Simulation summary

- SrYb₃O₄ in Pm3̄m: the Hubbard-I limit (on PBEsol, with multiplets scaled to measurement) f-ion valence in the Hubbard-I approximation 2
- Pb3(AsO4)2 in C2: r2SCAN meta-GGA volume 15.4 Å³/atom [experimental value: Pb3(AsO4)2 (P21/c): volume = 15.04 Å³/atom (diffraction)]
- NaCr5Te6Se2 in C2/m: r2SCAN meta-GGA highest magnetic moment on any atom 3.05 μ_B, magnetic polarization J 0.49 T, magnitude of the spin polarisation of the Fermi-level density of states 100 %, E(lowest non-FM order) − E(FM) 11 meV per magnetic atom
- RbRhSn₃ in P6₃/mmc: r2SCAN+rVV10 calculated bandgap 0.00 eV
- spinel CuNi₂S₄: r2SCAN+rVV10 highest magnetic moment on any atom 0.50 μ_B, magnetic polarization J 0.11 T, magnitude of the spin polarisation of the Fermi-level density of states 89 %, E(lowest non-FM order) − E(FM) 16 meV per magnetic atom
- Bi2Ge5Te8 in P-3m1: r2SCAN+rVV10 crystal density 6.86 g/cm3, E_hull (compound itself excluded from the hull) 45 meV per atom, cohesive energy 3.13 eV per atom [experimental value: density = 6.936 g/cm³ (trigonal, X-ray density)]
- YWB₄ in Pbam: r2SCAN meta-GGA calculated smallest direct gap 0.44 eV
- Lu₂Pt₃Si in P1̄: r2SCAN meta-GGA E_f -1.25 eV per atom
- Cs2AgUCl6 in Fm-3m: r2SCAN+rVV10 E_f -2.03 eV per atom
- Fe₄O₅(OH)₃ in Pm: r2SCAN+U magnetization M 0.06 μB/atom
- La2CeTe2Br5 in I4/mmm: r2SCAN+U (remark: the magnetic order is undecided) magnetization M 0.10 μB/atom
- MnB2O4 in I-4, start: HSE06: spin-polarised G0W0@HSE06 separation between the conduction band edge and the lowest unoccupied d level in G₀W₀ starting from HSE06 0.57 eV
- CaThF₆ in P6̄m2: r2SCAN0 volume 12.8 Å³/atom
- PbNiO₃ in Pnma: r2SCAN+rVV10 crystal density 9.45 g/cm3, cohesive energy 4.45 eV per atom, DOS at the Fermi level 0.11 per eV per atom
- Na₂ZrCl₆ in R3̄: HSE06+D3 calculated bandgap 4.91 eV
- ordered SmMg₅.₅Zn₁.₅ in P4/mmm: r2SCAN meta-GGA (remark: 4f moments left out) magnetization M 0.00 μB/atom
- FeAsO4 in P21/c: r2SCAN+U volume 15.0 Å³/atom [experimental value: FeAsO4 (Imma): volume = 13.14 Å³/atom (293 K, diffraction)]
- rhodochrosite (MnCO3) in R-3c, transition: Néel: r2SCAN+U fit to orders, mean field mean-field Néel temperature T_N from energy mapping 37 K
- LuFe₂P₂ in I4/mmm: r2SCAN meta-GGA shear elastic modulus 130.7 GPa, Young modulus 316 GPa
- Ag₂SnSeS₂ in Cc: DFT (PBE) crystal density 5.06 g/cm3, E_hull (compound itself excluded from the hull) 5 meV per atom, cohesive energy 3.06 eV per atom, DOS at the Fermi level 0.011 per eV per atom
- Cs2CaS2 in R-3m: r2SCAN+rVV10 magnetization M 0.00 μB/atom
- Co₃TeSe₂ in Pmmn, double counting: fixed, kelvin: 600: PBEsol+DMFT at 600 K with a fixed double counting magnetic-ion character at the poorer band edge in DMFT, set to 0 if gapless or if a wide band determines the gap 0.0 %
- RbOH in Cmc21: r2SCAN+rVV10 volume 15.2 Å³/atom
- LiTbCu₂P₂ in P3̄m1: r2SCAN meta-GGA crystal density 6.55 g/cm3, E_hull (compound itself excluded from the hull) -38 meV per atom, DOS at the Fermi level 0.06 per eV per atom